Compound, Space group, System, expt., Theory, Remark, V/N [Å^3/atom]
high quartz (silicon(IV) oxide), -, +1.5% uniaxial strain along [1-100], unstrained SiO2 (P6222): volume 13.23 Å³/atom (diffraction), non-SCC DFTB (tight binding), -, 13.1
Ta2ScLuO8, "P2, no. 3", -2.25% biaxial strain in the (001) plane, -, MACE-MPA-0+D3(BJ) (machine-learned potential), -, 11.7
manganese monoselenide, "P6_3/mmc, no. 194", -, MnSe (P63mc): volume 24.70 Å³/atom (diffraction), optB88-vdW, not the ground state; doubtful, 20.0
Ru7B3, "P6_3mc, no. 186", +1% biaxial strain in the (10-10) plane, unstrained Ru7B3 (P63mc): volume 11.37 Å³/atom (diffraction), r2SCAN meta-GGA, -, 11.5
gallium monophosphide, -, -, volume 20.24 Å³/atom (diffraction), AM05, -, 20.5
MgLa6Al, P4/mmm, +1% uniaxial strain along [001], -, PET-OMAD-S (machine-learned potential), -, 30.6
CaAlVO5, P3121, -, -, PBE+U, -, 14.3
silicon(IV) selenide, "Ibam, no. 72", -, volume 28.25 Å³/atom (diffraction), r²SCAN+D3(BJ), -, 27.7